First-principles data

When hexagonal NbSe₂ (P6̄m2) is calculated with r²SCAN+D4, the calculated electronic band gap is 0.0 eV. Experiment gives it a band gap of 0 eV (a metal, no gap). We ran an optimally tuned hybrid with spin-orbit coupling on monoclinic GaIn₇O₁₂ (C2/c) and found that its calculated electronic band gap is 3.1 eV. We ran HSE06 on Y15CrO16(O2)8 (Cm) and found that its calculated electronic band gap is 4.4 eV. We ran HSE06+D3 on tetragonal Ga₂ZnGeN₄ (I4̄2m) and found that its calculated electronic band gap is 3.2 eV. Experiment gives Ga2ZnGeN4 (alloy, P63mc) a band gap of 3.02 eV. When CaCd15Be8O24 (P1) is calculated with r²SCANh, the calculated electronic band gap is 2.1 eV. We ran HSE06 on La36Mo5SeO72 (P-1) and found that its calculated electronic band gap is 3.7 eV. We ran HSE06 on monoclinic In₄Se₅S (C2/m) and found that its calculated electronic band gap is 0.3 eV. We ran rev-vdW-DF2 on monoclinic CuSbTe (C2/m) and found that its calculated electronic band gap is 0.0 eV. We ran HSE06 on La3N2Cl3 (Cmcm) and found that its calculated electronic band gap is 2.2 eV. When InGa2N3 (Cmc21) is calculated with DD-r²SCANH with spin-orbit coupling, the calculated electronic band gap is 2.5 eV. We ran HSE06 on trigonal BiSbTe₂ (P3m1) and found that its calculated electronic band gap is 0.0 eV. When orthorhombic K₂HoMoO₈P (Ibca) is calculated with HSE06 (remark: 4f levels left out), the calculated electronic band gap is 5.5 eV. When monoclinic Zr₃Cu₂Tl₂S₈ (C2/m) is calculated with HSE06, the calculated electronic band gap is 1.6 eV. When orthorhombic Al₇In₈Zn₈BO₃₂ (Fmm2) is calculated with r²SCANh, the calculated electronic band gap is 3.1 eV. When cubic PaYBa₂O₆ (Fm3̄m) is calculated with HSE06, the calculated electronic band gap is 5.5 eV. We ran HSEsol on tetragonal Cd₃HgTe₄ (I4̄2m) and found that its calculated electronic band gap is 1.1 eV. Measurements on Cd0.75Hg0.25Te (alloy, F-43m) find an optical gap of 1.03 eV (film, electrodeposited, annealed at 300 C, optical absorption).